Simulation summary

crystal & symmetry & system & theory & remark & calculated E_gap [eV] & measured \\
\hline
trigonal Nb2SrPb3O9 & P-3m1 & - & DD-RSH-CAM & - & 4.8 & - \\
trigonal MoGeC2 & P3m1 & - & DFT (r2SCAN) & - & 0.0 & - \\
pyrite-type SnO2 & Pa-3 & - & DD-RSH-CAM & - & 3.8 & SnO2 (P42/mnm): band gap = 3.6 eV (300 K, optical) \\
wurtzite AlP & - & -0.8% (0001) biaxial strain & hybrid DFT (HSE06) & - & 2.7 & unstrained AlP (F-43m): band gap = 2.45 eV (300 K, indirect absorption edge) \\
tetragonal LaTeF & P4/nmm & - & SOGGA & - & 0.3 & - \\
Ga2BAs3 & I-4m2 & +3% biaxial strain in the (001) plane & DFT (r2SCAN) & - & 0.7 & - \\
TaNb2W2Mo & Cmmm & - & DFT (r2SCAN) & - & 0.0 & - \\
1T-HfS2 & - & -4.5% strain along [11-20], no Poisson relaxation & r²SCAN+D3(BJ) & - & 0.9 & unstrained HfS2 (1T octahedral layered, P-3m1): band gap = 1.96 eV \\
monoclinic Pb2SrCs2Se4 & C2/m & -1% (001) biaxial strain & DD-RSH-CAM & - & 2.1 & - \\
tetragonal CuNiCo & P4mm & - & AM05 & - & 0.0 & - \\
tetragonal NiK2Cl4 & P4/mmm & - & HSEsol & - & 3.4 & - \\
bismuthinite (Bi2S3) & - & +1.2% [010]/[100] shear strain & DFT (LDA) & doubtful: the k-points may have missed a band edge, or a crossing of bands & 1.3 & unstrained Bi2S3 (orthorhombic, Pnma): band gap = 1.3 eV \\
cubic Y3MgO & Pm-3m & - & hybrid DFT (HSE06) & - & 0.0 & - \\
high-pressure δ-V2O5 & - & +1.5% [001]/[010] shear strain & evGW0@PBEsol & - & 3.1 & unstrained V2O5 (Pmmn): band gap = 2.3 eV \\
Sr2Cu2MgO2Se2 & I4/mmm & - & AK13 & - & 2.4 & - \\
rhombohedral WSrO4 & R-3m & - & DFT (PBEsol) & - & 1.7 & - \\
orthorhombic PdCr4 & Fmmm & in the unit cell of V4Pd & HSE03 & - & 0.0 & - \\
orthorhombic SnBa2O4 & Pbam & - & vdW-DF3-opt2 & - & 2.0 & - \\
trigonal Zn3Hg2MgTe6 & P3m1 & -1.2% axial strain in the [0001] direction & hybrid DFT (HSE06) & - & 1.2 & - \\
hexagonal Ga2Rb2SiGe & P-6m2 & +1% (0001) biaxial strain & B1WC & - & 0.8 & - \\
trigonal Th2N2Se & P-3m1 & - & HISS+SOC & - & 2.7 & - \\
monoclinic V2MgS4O2 & Cm & - & hybrid DFT (HSE06) & - & 0.7 & - \\
trigonal GaInAsSb & P3m1 & - & DFT (PBEsol) & - & 0.0 & - \\
cubic Zr3MgO & Pm-3m & - & hybrid DFT (HSE06) & - & 0.0 & - \\
tetragonal ZnLiKSe2 & I-4m2 & in the unit cell of KLiZnS2 & SOGGA & - & 2.2 & - \\
orthorhombic AlZn2PdGd & Imm2 & - & hybrid DFT (HSE06) & - & 0.0 & - \\
tetragonal Ta2SrK2O7 & I4/mmm & - & HSE03 & - & 3.3 & optical gap = 3.8 eV (roughly, at an unstated temperature, by diffuse reflectance, on a powder) \\
monoclinic SnHfSr2O6 & C2/m & - & WC & - & 4.1 & - \\
monoclinic Hf2TeSe & Pc & - & N12-SX & - & 0.0 & - \\
Ag5H4F & R-3m & on the lattice of Na5H4F & hybrid DFT (HSE06) & - & 1.5 & - \\
tetragonal Ba4AsTe2I & I4/mmm & - & TPSS & - & 0.8 & - \\
cinnabar-type CdTe & P3121 & +1% uniaxial strain along [1-100], other dimensions held & DD-RSH-CAM & - & 1.0 & unstrained CdTe (cubic, F-43m): band gap = 1.44 eV (direct) \\